formula & symmetry & case & functional & remark & result & experiment \\
\hline
Cs2F5NbO & I4mm, #107 & - & DFT-PBEsol & without LO-TO splitting & highest optical phonon frequency at Γ 871 cm⁻¹ & - \\
β1-Ni3Si & - & - & vdW-DF-cx & - & atomic volume 10.4 A^3/atom & - \\
rock-salt ZnO & Fm-3m & -0.5% uniaxial strain along [001] & AM05 & - & atomic volume 9.6 A^3/atom & unstrained ZnO (P63mc): volume = 11.80 Å³/atom (diffraction) \\
BiO6Sr2Y & C2/m, #12 & - & r²SCAN+D3(BJ) & - & average high-frequency dielectric constant 4.134; zero-frequency electronic refractive index (directional average) 2.033 & - \\